crystal  space group  case  functional  remark  result  measured
LiNbO3  C2/m  -  HSE06@PBE  -  calculated smallest direct gap 5.703 eV  LiNbO3 (R3c): smallest direct gap = 4.0 eV (single crystal, 298 K, direct transition)
O2Ru  I4_1/amd  -  MACE-MPA-0 (machine-learned potential)  -  volume 12.5 Å³ per atom  O2Ru (P42/mnm): volume = 10.45 Å³/atom (diffraction)
C  Fd-3m  ε_biax = -2% in the (001) plane  GW (G0W0@PBE)  -  calculated smallest direct gap 7.306 eV  unstrained C (diamond, Fd-3m): smallest direct gap = 7.3 eV (298 K)
ordered Ge0.25Si0.75  P3m1  -  GW (G0W0@LDA)  -  calculated band gap 0.83 eV  -
ordered Ge1.5Si1.5N4  C2  ε_biax = +2% in the (010) plane  DFT-PBEsol  -  volume 10.6 Å³ per atom  -
alpha-Ga2O3  R-3c  +2.4% uniaxial strain along [11-20], other dimensions held  DFT-PBEsol  doubtful  hole mass (harmonic mean over directions) 1.369 m_e  -
Ca2Sb  I4/mmm  using the Ca2Bi cell parameters  DFT-PBE  -  bulk modulus 28 GPa  -
β-MnNi  -  at p = 8 GPa  DFT-PBE  -  volume 11.9 Å³ per atom  MnNi (Pm-3m) at ambient pressure: volume = 13.23 Å³/atom (diffraction)
Cl4Cs2Hg  P2_1  -  PBEsol+D3(BJ)  doubtful: it relaxed to a cell whose proportions differ from the given one's by over 8%  electron effective mass 0.52 electron masses  -
MnNi3  P4/mmm  -  DFT-PBEsol  doubtful: the run may have ended in a false, metastable or unconverged electronic or spin state  density of states within about 0.4 eV of the Fermi level 1.852 states/eV per atom; largest spin moment on one atom 0.000 μB  MnNi3 (Pm-3m): ordered moment = 3.18 μB (for Mn, ordered alloy, average Mn moment)
Cs2HgTe  Fm-3m  -  GW (G0W0@LDA)  -  calculated band gap 2.67 eV  -
Zr2Ni  I4/mcm  -  EAM (force field)  -  volume 17.8 Å³ per atom  volume = 18.32 Å³/atom (diffraction)